* NaHg in Cmcm, under 2 GPa pressure: PET-OMat-S (machine-learned potential) volume 23.7 Å³/atom [experiment: NaHg (Cmcm) at ambient pressure: volume 25.26 Å³/atom (diffraction)]
* Fe2CoPd3 in P2/m: DFT (LDA) volume 12.6 Å³/atom
* KLa2NbO6 in R3: WC volume 15.9 Å³/atom
* ZrSnPt3Se10 in P3m1: rVV10 volume 23.7 Å³/atom
* ordered Sr2.5Ca0.5Mg2 in P4/mmm: DFT-PBEsol volume 37.4 Å³/atom
* Ni4V2Ge5 in Ibam, ε_[100] = +2%, uniaxial: DFT (r2SCAN) volume 13.7 Å³/atom
* LaPtSn2Si in I4mm: DFT-PBEsol volume 22.4 Å³/atom
* C3H5N9 in P-1, ε_biax = -2% in the (001) plane: PET-OMat-S+D3(BJ) (machine-learned potential) volume 9.6 Å³/atom [experiment: unstrained C3H5N9 (P-1): volume 9.92 Å³/atom (150 K, diffraction)]